DFT results

formula	space group	system	lab value	method	remark	computed min. direct gap [eV]
monoclinic C₂H₆N₄Se₂	#14	-	-	rVV10	-	1.145
monoclinic MoSSe	#8	-	-	r2SCAN+D3(BJ)	-	1.514
rhombohedral Be₂Cd₃Se₄Te	#160	-	-	MN12-SX	-	0.943
triclinic C₁₈H₁₀Cl₂O₂S₂	#2	+1.5% uniaxial strain along [100]	unstrained C18H10Cl2O2S2 (P-1): optical gap = 2.08 eV (295 K, optical spectroscopy)	DFT-r2SCAN	-	1.491
tetragonal Mo₂PbMgO₈	#82	-	-	DD-RSH-CAM	-	4.551
monoclinic C₆H₆BrNO	#4	-	-	HSE06+D3(BJ)	-	4.861
tetragonal LaCsSi₂O₆	#123	-	-	DFT-HSE06	-	2.973
Pb2Hg3SnS6	P3m1	-	-	M06-SX	doubtful: the gap is so narrow that the bands may be crossed or inverted	0.828